First-principles data

* Br3 Mg1 Rb1 (#194): DFT-HSE06 calculated energy gap 5.23 eV
* Be1 Os3 Ti4 (#123): the RPA on formation and cohesion (on r2SCAN's orbitals) (remark: from hcp Ti) RPA formation energy -0.58 eV/atom
* 3R-copper scandium oxide: DFT-r2SCAN theoretical density 4.59 g/cm^3, energy relative to the most stable decomposition products 12 meV atom⁻¹, cohesive energy (E$_{coh}$) 5.99 eV/atom
* lithium zinc phosphide (#216): the RPA on formation and cohesion (on r2SCAN's orbitals) RPA cohesive energy 2.62 eV/atom, RPA formation energy -0.659 eV/atom
* O1 Sb2 Se2 (#12): G0W0 from r2SCAN (with r2SCAN's spin-orbit coupling added) calculated E$_g$^dir (G0W0+SOC) 1.43 eV, calculated ΔE$_g$ (direct minus fundamental, SOC-corrected G0W0) 0.04 eV
* Co2GaAl (Fm-3m), (210) surface: DFT-r2SCAN surface energy 2.28 J/m²
* vanadium monoxide (#59): DFT-HSE06 atomic volume 9.8 Å³/atom; vs measured: VO (Fm-3m): volume = 8.74 Å³/atom (diffraction)
* H1 Hg1 S1 (#14): DFT-r2SCAN r2SCAN high-frequency relative permittivity 5.81
* In2 Ir1 (#225): DFT-r2SCAN net spin moment 0.00 μ_B/atom
* In3 Nb1 Rh4 (#139), (1 1 4) surface plane: DFT-r2SCAN vacuum work function 4.57 eV
* Au1 La4 Te3 (#65): r2SCAN+rVV10 (remark: the magnetic order is undecided) site magnetic moment (max.) 0.06 Bohr magnetons, μ$_{0M}$ 0.03 T, magnitude of the spin polarisation P at the Fermi energy 21 %, E(lowest non-FM order) − E(FM) 1 meV per magnetic atom
* Hf5 N5 Zr1 (#12): DFT-r2SCAN enthalpy of formation -1.75 eV/atom
* Hf2 N4 Zr1 (#63), (1 3 0) surface plane: r2SCAN+rVV10 surface energy 2.04 J/m²
* Sc3GeSe2 (Immm): DFT-r2SCAN enthalpy of formation -1.60 eV/atom
* Co8N (Fm-3m): DFT-r2SCAN incompressibility 221 GPa
* B2 YRh (Pm-3m): DFT-r2SCAN calculated energy gap 0.00 eV